| compound | symmetry | case | method | remark | maximum zone-center phonon frequency (no LO-TO splitting) [cm-1] | experimental value |
|---|---|---|---|---|---|---|
| HgCu2GeTe2SSe | No. 8 | - | PET-MAD-S 1.6 (machine-learned potential) | without LO-TO splitting | 301 | - |
| ZnHg3S3Se | R3m | - | Stillinger-Weber (force field) | without LO-TO splitting | 440 | - |
| ZrN2O6F2 | No. 164 | - | rVV10 | without LO-TO splitting | 1067 | - |
| SnPbSe2 | No. 123 | biaxially strained by +1.6% in the (001) plane | DFT (PBEsol) | without LO-TO splitting | 103 | - |
| zinc-blende magnesium telluride | - | - | DFT (r2SCAN) | without LO-TO splitting | 238 | MgTe (phase not stated): zone-centre TO phonon = 235 cm⁻¹ (300 K, Raman spectroscopy) |
| GeTiO4 | Cc | +2% biaxial strain in the (100) plane, other dimensions held | DFT (PBEsol) | without LO-TO splitting | 1003 | - |
| VRu2Zn | Fm-3m | at 10 GPa | PET-MAD-S 1.6 (machine-learned potential) | without LO-TO splitting | 238 | - |
| SnPbSSe | No. 160 | -0.8% strain applied along the [1-100] axis | DFT (PBEsol) | doubtful: the cells may differ in a second way, such as a distortion that only some of them made, so their differences needn't come from the stated change; without LO-TO splitting | 226 | - |
| SiH3Cl | Pmn21 | - | DFT-LDA | without LO-TO splitting | 2179 | - |
| Lu2SbTe | No. 123 | - | WC | without LO-TO splitting | 162 | - |
| Heusler InNi2Zr | No. 225 | - | DFT (r2SCAN) | without LO-TO splitting | 202 | - |
| CuTaSn | P63/mmc | - | DFT (PBEsol) | without LO-TO splitting | 207 | - |
| MoTiW2Te8 | No. 156 | - | rVV10 | without LO-TO splitting | 268 | - |
| Ca2Cs2AsP | No. 99 | - | DFT (r2SCAN) | without LO-TO splitting | 235 | - |
| IrRbKCsH6 | No. 216 | - | DFT (r2SCAN) | without LO-TO splitting | 2070 | - |
| α-Sr2VO4 | I4/mmm | +0.8% biaxial strain in the (100) plane | DFT (PBEsol) | without LO-TO splitting | 583 | unstrained Sr2VO4 (tetragonal K2NiF4-type, I4/mmm): highest zone-centre phonon = 612 cm⁻¹ (ceramic, 13 K, infrared reflectivity) |
| Cd3BeSTe3 | No. 160 | - | DFT (r2SCAN) | without LO-TO splitting | 460 | - |
| FeNaO6Br | No. 149 | - | MACE-MPA-0+D3(BJ) (machine-learned potential) | doubtful: it relaxed to a cell whose proportions differ from the given one's by over 8%; without LO-TO splitting | 608 | - |
| Ir2CoScB2 | No. 66 | biaxially strained by +2% in the (010) plane | DFT (PBEsol) | without LO-TO splitting | 769 | - |
| Li2SiSSe2 | Imm2 | - | hybrid DFT (HSE06) | without LO-TO splitting | 498 | - |
| CdSe (cadmium selenide) | No. 152 | - | HISS | doubtful; without LO-TO splitting | 201 | - |
| Lu2O2Te | No. 164 | - | DFT (PBEsol) | without LO-TO splitting | 465 | - |
| Rh3Ta2Y | No. 123 | - | PET-OMat-S (machine-learned potential) | without LO-TO splitting | 153 | - |
| AlZn2Cu | No. 119 | - | DFT (PBEsol) | without LO-TO splitting | 264 | - |